DFT results

Crystal & Symmetry & Case & Functional & Remark & Result & expt. \\
\hline
O1-CoO2 & P-3m1 & - & r²SCAN+U+rVV10 & - & crystal density 5.11 g/cm3; E$_{compound}$ − E$_{competing}$ phases 201 meV per atom & - \\
monoclinic Tl$_2$Zn$_3$Te$_4$ & C2/c, #15 & - & r²SCAN & - & shear modulus G 19 GPa; tensile modulus 47 GPa & - \\
tetragonal TaCu$_3$ & P4/nmm, #129 & - & r²SCAN & - & cell volume per atom 13.2 Å3/atom & - \\
orthorhombic HgAl$_2$SiAs$_4$ & Pmn2$_1$, #31 & (120) face & r²SCAN & - & surface energy per unit area 0.57 J m⁻² & - \\
Mg5Ag5Sb & P3m1 & (11-20) surface & r²SCAN+rVV10 & - & work function φ 4.10 eV & - \\
cubic Fe$_2$TaSi & Fm-3m, #225 & double counting: fixed, bands: r2scan, kelvin: 600 & r²SCAN+DMFT at 600 K with a fixed double counting, paramagnetic, with an assumed rate for phonons & - & ρ$_{DMFT}$(600 K) 257 uOhm cm & - \\
ScAsSe2S & Pnma & - & HSE06 & - & computed bandgap energy 1.36 eV & - \\
TlBaTiNbO6 & R3m & - & HSE06 & - & computed direct band gap 2.44 eV; computed band gap including spin-orbit coupling 2.25 eV & - \\
Li2BaSiSe4 & I-42m & (101) surface & r²SCAN+rVV10 & - & surface energy per unit area 0.63 J m⁻² & - \\
orthorhombic disilicon dinitride oxide (Si$_2$ON$_2$) & Aea2, #41 & - & r²SCAN & - & crystal density 2.91 g/cm3; E$_{compound}$ − E$_{competing}$ phases 9 meV per atom; energy of cohesion 6.17 eV/atom & Si2ON2 (orthorhombic, Cmc21): density = 2.81 g/cm³ (theoretical (full) density) \\
monoclinic Na$_3$AgCu$_4$O$_8$ & C2/m, #12 & - & r²SCAN+U & - & bulk modulus B$_0$ 68 GPa & - \\
orthorhombic LiNiCr(PO$_4$)$_2$ & Pmma, #51 & - & r²SCAN+U & - & formation energy -2.33 eV/atom & - \\
KAl3SnP4 & P3m1 & - & r²SCAN+rVV10 & - & cell volume per atom 23.3 Å3/atom & - \\
mitrofanovite Pt$_3$Te$_4$ & - & - & r²SCAN+D4 & - & largest principal plasma frequency 4.96 eV; product of bulk resistivity and electron mean free path 20.1 10⁻¹⁶ Ω m²; ρλ along the best axis 16.0 10⁻¹⁶ Ω m²; resistivity scaling figure of merit ρ$_0$ × λ (worst axis) 42.0 10⁻¹⁶ Ω m²; average in-plane plasma frequency 4.96 eV & - \\
orthorhombic HBO & Pmmn, #59 & (031) face & r²SCAN+rVV10 & perhaps lowered by a distortion & surface energy per unit area 0.15 J m⁻² & - \\
tetragonal W$_8$CuAl$_5$ & P4/mmm, #123 & - & Meep, on r²SCAN & - & wire grid polarizer contrast ratio at 365 nm 44.8 dB; wire grid polarizer transmission (365 nm) 61 % & - \\
orthorhombic Ba$_{10}$Mg$_2$Al$_2$OsTa$_2$W$_3$O$_{30}$ & Immm, #71 & - & r²SCAN+U & - & computed bandgap energy 0.35 eV & - \\
KF & P63/mmc & (10-12) surface & r²SCAN & - & surface energy per unit area 0.37 J m⁻² & - \\
hexagonal Mg$_2$SnN & P6$_3$/mmc, #194 & - & r²SCAN & - & shear modulus G 28 GPa; tensile modulus 74 GPa & - \\
tetragonal lead titanium oxide & P4mm, #99 & - & r²SCAN+U & - & cell volume per atom 13.2 Å3/atom & volume = 12.67 Å³/atom (158 K, diffraction) \\
tetragonal HfTi$_2$GeO$_8$ & I-42m, #121 & - & r²SCAN & - & magnetization M 0.00 μB per atom & - \\
tetragonal AgCuAl$_2$Se$_4$ & I-42m, #121 & - & Boltzmann equation in r²SCAN & - & isotropic average of the lattice thermal conductivity tensor at 300 K (Boltzmann transport, r2SCAN meta-GGA) 2.26 W/(m·K); 300 K lattice thermal conductivity (LTC) in the lowest-κ direction from r2SCAN Boltzmann transport calculations 1.64 W/(m·K); ratio of largest to smallest principal lattice thermal conductivity at 300 K from the phonon Boltzmann equation at the r²SCAN level 1.57; mean relative phonon linewidth at 300 K (BTE, r2SCAN) 3.10 %; ratio of coherence conductivity κ$_c$ to total lattice thermal conductivity κ$_L$ at 300 K (BTE with the r2SCAN functional) 5.00 % & - \\
tetragonal BeCP$_2$ & I-42d, #122 & - & HSE06 & - & computed direct band gap 2.20 eV; crystal density 2.87 g/cm3; E$_{compound}$ − E$_{competing}$ phases 317 meV per atom & - \\
monoclinic ZnInGaGeAs$_4$ & Pc, #7 & - & HSE06 & - & magnetization M 0.00 μB per atom & - \\